Q: What does DFT-PBEsol give for CoPt2NiSi2 in R3m (at 10 GPa)?
A: The volume per atom is 13 Å^3/atom.

Task: estimate the PET-OMat-S+D3(BJ) (machine-learned potential) result for AlCuCl4 in P2/m, #10 (-2.4% uniaxial strain parallel to [100]).
Answer: volume per atom 20 Å^3/atom
Experimentally, unstrained AlCuCl4 (Pna21) has a volume of 25.06 Å³/atom (293 K, diffraction).

Q: What does PET-OMAD-S (machine-learned potential) give for GeSiN2O in Cm, #8 (-1.2% uniaxial strain parallel to [001])?
A: The volume per atom is 13 Å^3/atom.

Task: estimate the SevenNet-0 (machine-learned potential) result for RuNbSr2O6 in P4/mbm, #127.
Answer: volume per atom 13 Å^3/atom

Q: What does DFT-PBEsol give for TiZrPb2O6 in P4mm, #99 ((100) biaxial strain, ε = -2.4%)?
A: The volume per atom is 13 Å^3/atom.

Task: estimate the DFT-PBEsol result for SnSSe in Cc (+0.8% uniaxial strain along [010]).
Answer: volume per atom 29 Å^3/atom

Q: What does SevenNet-0 (machine-learned potential) give for In2GeSiO7 in Cm, #8 ((100) biaxial strain, ε = +0.8%)?
A: The volume per atom is 13 Å^3/atom.

Task: estimate the PET-OMAD-S (machine-learned potential) result for LaIn2N3 in P-3m1 (P3m1 order with 33% unlike pairs).
Answer: volume per atom 14 Å^3/atom